DFT results

At the DFT (PBEsol) level, Cu2Se (space group #216) shows an average volume per atom of 15.3 A^3/atom. As measured, it has a volume of 16.60 Å³/atom (diffraction).
At the PBE+D4 level, GaInSeTe (space group #160) (remark: without LO-TO splitting) shows a highest optical phonon frequency at Γ of 259 cm⁻¹.
According to DFT (PBE), Li2O (space group Fm-3m) has an average volume per atom of 8.5 A^3/atom. Measurements on it find a volume of 8.19 Å³/atom (diffraction).
At the DFT (PBEsol) level, In2AlSc5N8 (space group #3) (ε_biax = -0.75% in the (001) plane) shows an electron band mass of 0.45 mₑ.
According to PBE0@PBE, Al2InN3 (space group #8) has a computed bandgap of 3.47 eV.
At the r2SCAN+D3(BJ) level, a nanosheet of AsSbSTe2 (in-plane strain: +1.6%, biaxial) shows a computed bandgap of 0.89 eV.
According to DFT (PBEsol), ZrZn (space group Pm-3m) has a K_0 of 118 GPa.
According to r2SCAN meta-GGA, SbBP2 (space group P3m1) has a density of electronic states g(E) within roughly 0.4 eV on either side of the Fermi level of 0.196 states/eV per atom.